DFT results

## Si–O–Si(O)(O) dimer capped with fluorine on the left and hydrogen on the right, at a strain of −1%
DFT (PBE) results
strain and crowding energy: 0.37 eV per dimer
ionisation energy: 5.24 eV

## CaNd2N2Se in #194
r2SCAN meta-GGA results
volume: 19.8 Å³/atom

## SmVO4 in I41/a, (001) surface
r2SCAN meta-GGA results
surface energy: 0.85 J/m2

## Hf2Ni3Ge4 in #64, compare: mixture
RPBE results
volume in RPBE: 15.21 Å³ per atom
formation energy in RPBE: -0.472 eV per atom

## Ac2RuGa in #59
r²SCAN+rVV10 results
volume: 28.1 Å³/atom

## Sr2ScSbO6 in #12
DFT (PBEsol) results
energy of formation: -2.78 eV/atom

## L11 PtCu
r2SCAN meta-GGA results
theoretical band gap: 0.00 eV

## Rb2TaSbO6 in #225
r2SCAN meta-GGA results
density: 7.27 g/cm³
energy above competing phases: 58 meV/atom
cohesive energy: 5.14 eV/atom

## Hg2P2Se6 in C2/c
HSE06+D3 results
volume: 24.4 Å³/atom
lab value: volume 25.06 Å³/atom (diffraction)

## γ′-WCo3
DFT (PBE) results
density: 12.89 g/cm³
energy above competing phases: 39 meV/atom
cohesive energy: 5.92 eV/atom
states at Fermi level: 0.58 per eV per atom

## HfO2: the (−111) surface of monoclinic HfO2 with 1 C, 2 F and 3 H added, structure af09ba
PBEsol results
energy from the start: -5.72 eV

## LaAuSb in P63/mmc
HSE06 hybrid DFT results
theoretical band gap: 0.00 eV

## K2CeO3 in #12
r2SCAN meta-GGA results
density: 4.20 g/cm³
energy above competing phases: -122 meV/atom
cohesive energy: 5.01 eV/atom

## LaAuBi in F-43m, (110) surface
r2SCAN meta-GGA results
work function: 3.78 eV

## SiO2: α-quartz with 2 H added, in charge state +2, structure 8b0bdd
r2SCAN meta-GGA results
energy from the start: -0.88 eV

## pyrochlore sodium metaantimonate
r2SCAN meta-GGA results
volume: 13.5 Å³/atom
lab value: volume 13.27 Å³/atom (diffraction)